First-principles data

GGA-PBEsol predicts that BiSbO4 (I41/a) has a V/N of 13.5 Å^3/atom. Experiment gives BiSbO4 (C2/c) a volume of 12.86 Å³/atom (293 K, diffraction).
GGA-PBEsol gives Bi at the Mn position in H6 K2 Mn1 (Fm3̄m) (site fraction 1/4) a theoretical maximum bandgap in the neighbourhood of the Fermi energy of 1.295 eV and a theoretical energy gap between occupied and unoccupied states of 0.000 eV.
rVV10 predicts that Hf3 S4 Se6 Zr2 (Cm) has a V/N of 24.8 Å^3/atom.
GGA-PBEsol predicts that neutral antisite Si on the Ni sublattice in Co1 Ni1 Si2 V2 (R3̄m) (relative to the pure elements, supercell of 24 atoms) has a formation energy E_f of -0.57 eV.
HSE predicts that Ag1 Hf1 In1 Pd1 (F4̄3m) (remark: doubtful: it includes the strain energy of another functional's geometry) has a heat of formation of -0.48 eV per atom.
MACE-MPA-0+D3(BJ) (machine-learned potential) predicts that a sheet of P2S3 (Pmn21) (2 layers) has a cleavage energy of 0.17 J/m².
GGA-PBEsol predicts that Ti2Ni3Cu (P-3m1) has a DOS within ~0.2 eV of EF of 0.885 states/eV per atom, a GH of 44.24 GPa, a polycrystalline Young's modulus (Hill) of 122.9 GPa, a c11 of 273.3 GPa, a c12 of 159.7 GPa and a c13 of 123.9 GPa.
HSEsol gives a sheet of HPbOI a VBM depth below vacuum of 6.20 eV.
r²SCAN+D3(BJ) predicts that neutral antisite Zr on the Te sublattice in a sheet of S4 Te1 Zr1 (36 atoms per supercell) has a theoretical maximum bandgap in the neighbourhood of the Fermi energy of 1.585 eV and a theoretical energy gap between occupied and unoccupied states of 1.585 eV.
Stillinger-Weber (force field) gives HgZn4Te5 (I-4m2) a V/N of 29.4 Å^3/atom.
r²SCAN+rVV10 gives the Co1 Ge1 Zr1(001) surface (Pnma) (10.7 Å thick layer) an E_surf of 2.80 J/m².
rev-vdW-DF2 predicts that a neutral Hf vacancy defect in Hf1 N4 Ti1 Zr2 (C2/m) (32 atoms per supercell) has a DOS within ~0.4 eV of EF of 0.288 states/eV per atom.
HSE predicts that the Pt1 S1 Si1(100) surface (Pca2₁) (8.6 Å thick layer) has a VBM depth below vacuum of 5.21 eV.
GGA-PBEsol gives substitutional Ni (12-fold site) in A15 W (site fraction 1/32) a substitution energy of 0.40 eV.
r²SCAN+SOC predicts that the Ag1 Ba2 Cu1(112̄0) surface (R3m) (4.6 Å thick layer) has a DOS within ~0.2 eV of EF of 0.559 states/eV per atom.
rev-vdW-DF2 gives the Ag3 Ca1 In1(100) surface (I4mm) (8.2 Å thick layer) (remark: doubtful) a DOS within ~0.2 eV of EF of 0.529 states/eV per atom.
HSE predicts that a neutral Ti vacancy defect in P1 Pt5 Ti1 (P4/mmm) (relative to the pure elements, supercell of 28 atoms) (remark: doubtful: it includes the strain energy of another functional's geometry) has a formation energy E_f of 2.41 eV.
DFT-LDA predicts that the (001) surface of Co2Cu2Al (I4/mmm) (21.3 Å film) has a workfunction of 4.89 eV.
DD-r²SCANH predicts that S3 Sc2 (Fddd) has a theoretical maximum bandgap in the neighbourhood of the Fermi energy of 2.231 eV and a theoretical energy gap between occupied and unoccupied states of 2.231 eV. Experiment gives it a band gap of 2.78 eV.
r²SCAN gives B2 Ba1 Ga2 O7 (Cmcm) an a-axis lattice constant of 11.71 Å, a unit-cell parameter b of 8.730 Å and a c-axis lattice parameter of 5.810 Å. Experimentally, it has a = 11.743, b = 8.708, c = 5.804 Å (diffraction, on the paper's own axes).
r²SCAN predicts that a neutral Mn vacancy defect (site 1 of 2) in Mn2 O3 (Ia3̄) (oxygen-rich, 40 atoms/cell) has a formation energy E_f of -1.49 eV.
r²SCAN gives a neutral He interstitial defect in Ir2 V1 W1 (P4/mmm) (32 atoms per supercell) a DOS within ~0.4 eV of EF of 0.699 states/eV per atom.
BEEF-vdW gives the Fe1 Ni1 Pd1 Pt1(100) surface (I4̄m2) (7.6 Å thick layer) a theoretical energy band gap of 0.00 eV.
BEEF-vdW predicts that Cu2NiPd4 (C2/m) has a theoretical energy band gap of 0.00 eV.
DFT-LDA gives a neutral F vacancy defect (6-fold site) in F5 Pd1 Rb2 (P4/mmm) (relative to the pure elements, supercell of 32 atoms) a formation energy E_f of 3.14 eV.
HSE predicts that Pd1 Sc1 (Cmcm) has a DOS within ~0.2 eV of EF of 0.547 states/eV per atom and an average band velocity magnitude at EF of 5.112 10⁵ m/s.
r²SCAN predicts that Au1 Co8 (I4/mmm) has a V/N of 11.6 Å^3/atom.
r²SCAN gives Cu at the Se position (site 1 of 2) in epsilon-InSe (P6̄m2) (site fraction 1/16) (remark: doubtful: the moment doesn't fit the electron count, so bands are partly filled on this k-mesh) a total spin moment ms of the cell of 0.778 μ_B and a maximum spin magnetic moment on a single atom of 0.093 μ_B.
GGA-PBEsol predicts that Cu2 Mo1 O7 W1 (P1̄) has a B0 of 76 GPa.
vdW-DF2 gives CaIrIn4 (Pmma) a DOS within ~0.4 eV of EF of 0.376 states/eV per atom.
HSE predicts that the Au5 Fe1 Pd6(010) surface (Cmmm) (11.9 Å thick layer) (remark: doubtful: it includes the strain energy of another functional's geometry) has an E_surf of 1.18 J/m².
rVV10 gives a nanosheet of Cl6 Ir1 Li2 (R3̄) (thickness 1 layer) a heat of formation of -1.21 eV per atom.